Computed values

Within hybrid DFT (HSE06), AgAlGaS$_{3}$Br [Pm] (SL with (m, n) = (2, 2)) is found to have a calculated VBM–CBM gap of 2.7 eV.
VRh [Cmmm] was studied in DFT (r2SCAN), where its calculated VBM–CBM gap equals 0.0 eV.
Within DFT (PBEsol), antiperovskite Sr3SnO [Pm-3m] is found to have a calculated VBM–CBM gap of 0.0 eV.
Within MS2, CoGe2 [I4/mcm] is found to have a calculated VBM–CBM gap of 0.0 eV. When CoGe2 (phase not stated) is measured, the band gap is 0 eV (metallic, no gap).
Within DFT (LDA), Ag$_{4}$SbBi [F$\bar{4}$3m] is found to have a calculated VBM–CBM gap of 0.0 eV.
MgZr$_{2}$In [P4/mmm] was studied in DFT (PBEsol), where its calculated VBM–CBM gap equals 0.0 eV.
Within PBEsol+D3(BJ), 2H-SiC [P6$_{3}$mc] is found to have a calculated VBM–CBM gap of 2.1 eV. In experiments on SiC (P63mc), the band gap is 3.2 eV (2H).
Within DFT (LDA), Li4CaPbP2H2 [C2/m] (2 + 2 superlattice) is found to have a calculated VBM–CBM gap of 0.0 eV.
A-type Y2O3 [P-3m1] was studied in hybrid DFT (HSE06), where its calculated VBM–CBM gap equals 5.8 eV. In the lab, Y2O3 (bixbyite, Ia-3) shows a band gap of 5.5 eV.
Within hybrid DFT (HSE06), Pt$_{2}$CoNi$_{2}$Al$_{3}$ [R3m] is found to have a calculated VBM–CBM gap of 0.0 eV.
CaRhSi [P4/nmm] was studied in HSE12, where its calculated VBM–CBM gap equals 0.0 eV.
Mg$_{2}$YSiGe [Cmme] (SL with (m, n) = (2, 2)) was studied in HLE17, where its calculated VBM–CBM gap equals 0.0 eV.
orthorhombic Cu2GeSe3 [Imm2] was studied in DFT (r2SCAN), where its calculated VBM–CBM gap equals 0.0 eV. Experimentally, it has a band gap of 0.8 eV (thermal gap).
Within TM, D019 MoIr$_{3}$ is found to have a calculated VBM–CBM gap of 0.0 eV.
Within r2SCAN+SOC, hcp Lu is found to have a calculated VBM–CBM gap of 0.0 eV. Experimentally, it has a band gap of 0 eV (a metal, no gap).
W$_{3}$Au [Pm$\bar{3}$n] was studied in LDA+SOC, where its calculated VBM–CBM gap equals 0.0 eV.